We ran the learned potential PET-MAD on Na₅AuSb₂ [R-3m] and found that its energy of the lowest competing structure found relative to the crystal (both relaxed with a machine-learned potential only) is 0.0 meV/atom.
We ran HSE06 on K₂CuP [Cmcm] and found that its computed smallest direct band-gap energy E_g,dir is 2.01 eV.
We ran optB86b-vdW on mercuric bromoiodide (HgIBr) [Cmc2₁] and found that its computed E_g is 1.8 eV. In the lab, HgIBr (alloy, Cmc21) shows a band gap of 2.7 eV (approximate absorption edge from UV-vis diffuse reflectance).
We ran HSE06 on AlHF2 [Ima2] and found that its computed smallest direct band-gap energy E_g,dir is 6.82 eV.
When Li₂CoGa₄ [P4/mmm] is calculated with r²SCAN, the ΔE_f is -0.2 eV/atom.
When LaAc₃Fe₄O₁₂ [P4₂/nmc] is calculated with r2SCAN linear response, Monte Carlo, the Néel temperature from linear-response theory is 691 K.
When Rb₃AuTe₂ [R-3c] is calculated with PBE, the computed smallest direct band-gap energy E_g,dir is 2.01 eV.
When alpha-protactinium metal is calculated with r²SCAN, the average volume per atom is 24 Å³ per atom. Measurements on it find a volume of 24.94 Å³/atom (diffraction).
We ran r2SCAN+D3 on Cu2AuTaTe4 [P-42m] and found that its average volume per atom is 27 Å³ per atom.
When Si₂BON₃ [R32] is calculated with r²SCAN, the computed E_g is 5.2 eV.
We ran HSE06 on ν-samarium orthoborate (remark: 4f levels left out) and found that its computed E_g is 7.0 eV.
When Ba₂SrInO [P4/mmm] is calculated with PBEsol, the density is 5.40 g/cm^3 and the density of states at the Fermi energy is 0.74 per eV per atom.
We ran r2SCAN+rVV10 on Os₂SbO₆ [P-31m] and found that its average volume per atom is 11 Å³ per atom.
We ran r²SCAN on Li3P2O2N3 [Cmc21] and found that its net magnetization is 0.0 Bohr magnetons per atom.
When potassium beryllium phosphate (KBePO₄) [Pna2₁] is calculated with r²SCAN, the clamped-ion permittivity ε_∞ computed with the r2SCAN functional is 2.40.
When TlCuP₂S₆ [R3] is calculated with DD-r2SCANH with spin-orbit coupling, the computed E_g is 1.6 eV.